Calculated properties

## cubic ZrHfCaBaO6 (space group F-43m)
r²SCAN results
∂Eg/∂p: 13.9 meV/GPa
calculated dE_g/d ln V: -2.36 eV
calculated direct band gap deformation potential ∂Eg,dir/∂ln V: -2.36 eV
bulk modulus (K): 170 GPa

## triclinic C11H12Cl2 (space group P-1)
r2SCAN+rVV10 results
∂Eg/∂p: -116 meV/GPa
calculated dE_g/d ln V: 1.24 eV
calculated direct band gap deformation potential ∂Eg,dir/∂ln V: 1.18 eV
bulk modulus (K): 10.7 GPa

## triclinic Ir4Sr7O19 (space group P-1)
r²SCAN results
∂Eg/∂p: -10.0 meV/GPa
calculated dE_g/d ln V: 1.07 eV
calculated direct band gap deformation potential ∂Eg,dir/∂ln V: 1.31 eV
logarithmic volume derivative of the magnetic moment: 0.38
bulk modulus (K): 107 GPa

## monoclinic C4H6N11NaO2 (space group C2/c)
r2SCAN+rVV10 results
∂Eg/∂p: -153 meV/GPa
calculated dE_g/d ln V: 2.86 eV
calculated direct band gap deformation potential ∂Eg,dir/∂ln V: 3.39 eV
bulk modulus (K): 18.7 GPa

## rhombohedral Nb2Sr3O8 (space group R-3m)
r²SCAN results
∂Eg/∂p: 35.2 meV/GPa
calculated dE_g/d ln V: -2.72 eV
calculated direct band gap deformation potential ∂Eg,dir/∂ln V: -2.71 eV
bulk modulus (K): 77.2 GPa

## tetragonal potassium hexachlorostannate(IV)
r2SCAN+rVV10 results
∂Eg/∂p: -45.4 meV/GPa
calculated dE_g/d ln V: 0.85 eV
calculated direct band gap deformation potential ∂Eg,dir/∂ln V: 0.85 eV
bulk modulus (K): 18.6 GPa
measured: K2SnCl6 (Fm-3m): bulk modulus = 14.3 GPa

## ZnTe (space group F-43m)
r2SCAN+rVV10 results
∂Eg/∂p: 97.5 meV/GPa
calculated dE_g/d ln V: -5.09 eV
calculated direct band gap deformation potential ∂Eg,dir/∂ln V: -5.09 eV
bulk modulus (K): 52.2 GPa
measured: pressure slope of the gap = 83 meV/GPa, bulk modulus = 51 GPa

## rhombohedral Bi2Pb3Te2Se4 (space group R-3m)
r2SCAN+rVV10 results
∂Eg/∂p: -123 meV/GPa
calculated dE_g/d ln V: 4.49 eV
calculated direct band gap deformation potential ∂Eg,dir/∂ln V: 4.49 eV
bulk modulus (K): 36.6 GPa

## triclinic cupric hexafluorosilicate (space group P-1)
r²SCAN results
∂Eg/∂p: -19.7 meV/GPa
calculated dE_g/d ln V: 0.74 eV
calculated direct band gap deformation potential ∂Eg,dir/∂ln V: 0.70 eV
logarithmic volume derivative of the magnetic moment: 0.00
bulk modulus (K): 37.6 GPa

## BaH2 (space group Pnma)
r²SCAN results
∂Eg/∂p: -55.4 meV/GPa
calculated dE_g/d ln V: 1.70 eV
calculated direct band gap deformation potential ∂Eg,dir/∂ln V: 0.88 eV
bulk modulus (K): 30.7 GPa

## trigonal VTaBaO6 (space group P3)
r²SCAN results
∂Eg/∂p: -9.3 meV/GPa
calculated dE_g/d ln V: 0.77 eV
calculated direct band gap deformation potential ∂Eg,dir/∂ln V: 0.65 eV
bulk modulus (K): 83.0 GPa

## tetragonal FeMn2F6 (space group P42/mnm)
r2SCAN+U results
∂Eg/∂p: 9.9 meV/GPa
calculated dE_g/d ln V: -0.97 eV
calculated direct band gap deformation potential ∂Eg,dir/∂ln V: -1.16 eV
logarithmic volume derivative of the magnetic moment: 0.06
bulk modulus (K): 98.3 GPa

## rhombohedral Cr2SrBaO8 (space group R-3)
r²SCAN results
∂Eg/∂p: -4.6 meV/GPa
calculated dE_g/d ln V: 0.21 eV
bulk modulus (K): 46.2 GPa

## tetragonal HgRb2F4 (space group I4/mmm)
r²SCAN results
∂Eg/∂p: -75.3 meV/GPa
calculated dE_g/d ln V: 2.85 eV
calculated direct band gap deformation potential ∂Eg,dir/∂ln V: -1.05 eV
bulk modulus (K): 37.8 GPa

## hexagonal Zn3SmP3 (space group P63/mmc)
r²SCAN results
remark: 4f levels left out
∂Eg/∂p: -30.8 meV/GPa
calculated dE_g/d ln V: 2.51 eV
calculated direct band gap deformation potential ∂Eg,dir/∂ln V: 0.42 eV
bulk modulus (K): 81.5 GPa

## triclinic Ni(NO3)2·4H2O (space group P-1)
r2SCAN+U+rVV10 results
∂Eg/∂p: -70.8 meV/GPa
calculated dE_g/d ln V: 2.03 eV
calculated direct band gap deformation potential ∂Eg,dir/∂ln V: 1.71 eV
logarithmic volume derivative of the magnetic moment: -0.02
bulk modulus (K): 28.7 GPa